Calculated properties

## ordered In₀.₈Al₀.₂As in R3m, no. 160
r2SCAN+D3(BJ) results
theoretical E_gap: 0.45 eV

## cubic RbZnF₃, +1.5% equibiaxial strain in (111), other strain components zero
DFT (PBE) results
average nearest-neighbor distance: 2.287 Å
shortest Rb nearest-neighbour distance: 2.976 Å
longest Rb bond length in the first coordination shell: 3.006 Å

## MnFe₂Ni₉ in P4/mmm, no. 123, (001) in-plane biaxial strain of +0.5%
DFT (PBEsol) results
average DOS within approximately ±0.4 eV of the Fermi level: 0.851 states/eV per atom
degree of spin polarisation around E_F: -34.54 %
maximum site-projected spin moment: 3.226 μ_B
strain energy: 0.442 meV atom⁻¹
mean in-plane stress (negative in compression): 1.320 GPa

## AgCu₂Ga in F4̄3m, no. 216
DFT (PBE) results
average DOS within approximately ±0.2 eV of the Fermi level: 0.278 states/eV per atom
Fermi-surface average of v_F: 11.82 10⁵ m/s

## Ag2H in P-3m1
r2SCAN meta-GGA results
average DOS within approximately ±0.2 eV of the Fermi level: 0.121 states/eV per atom

## ordered NaTa₀.₅Nb₀.₅O₃ in R3, no. 146, shear strain of +1.5% between the [11̄00] and [0001] directions
MACE-MPA-0+D3(BJ) (machine-learned potential) results
strain energy: 0.271 meV atom⁻¹
shear stress: 0.441 GPa

## chalcopyrite CuInS2 in I-42d, -1% biaxial strain in the (001) plane
DFT (PBE) results
average volume per atom: 21.7 Å³ per atom
experiment: unstrained CuInS2 (I-42d): volume = 21.20 Å³/atom (diffraction)

## ordered Cd₀.₅Mg₀.₂₅Zn₀.₂₅S in P222₁, no. 17
PBE0@PBE results
theoretical direct band gap: 3.595 eV